Lattice constant a, by material and method

Ba2FeWO6 (Fm-3m). Calculations give 8.094 Å with DFT (r2SCAN) and 8.059 Å with DFT (PBEsol). Measurements give 8.135 Å (diffraction).

K3VO4 (I-42m). Calculations give 5.596 Å with DFT (r2SCAN), 5.607 Å with hybrid DFT (HSE06) and 5.548 Å with DFT (PBEsol). Experiment gives 5.93 Å (β, powder, X-ray diffraction).

TaZn2 (P63/mmc). Calculations give 5.06 Å with DFT (PBE) and 5.007 Å with DFT (r2SCAN). In the lab it is 5.07 Å (MgZn2 type (C14)).

CaBe2Ge2 (P4/nmm). Calculations give 4.009 Å with DFT (r2SCAN), 3.997 Å with DFT (PBEsol) and 4.041 Å with DFT (PBE). Measurements give 4.02 Å (CaBe2Ge2 type, X-ray diffraction).

α-SnO. Calculations give 3.805 Å with DFT (PBEsol), 3.799 Å with PBE0 and 3.767 Å with DFT-LDA. Experiment gives 3.796 Å (litharge type (B10)) and 3.804 Å (tetragonal PbO (B10) type).

3R-CuAlO2. Calculations give 2.843 Å with DFT (r2SCAN), 2.855 Å with PBE0 and 2.855 Å with hybrid DFT (HSE06). Experiment gives 2.86 Å (3-layer polytype, powder), 2.857 Å (delafossite), 2.852 Å (delafossite, powder X-ray diffraction) and 2.861 Å (powder X-ray diffraction).

NpN (Fm-3m). Calculations give 4.796 Å with DFT (PBEsol). Experiment gives 4.9 Å (rock-salt, 300 K) and 4.898 Å (NaCl type).

MgAl2H8 (P-3m1). Calculations give 5.228 Å with rev-vdW-DF2, 5.189 Å with r2SCAN+D3(BJ) and 5.179 Å with PBE+D3(BJ). Experiment gives 5.21 Å (8 K, X-ray and neutron powder diffraction) and 5.195 Å (trigonal).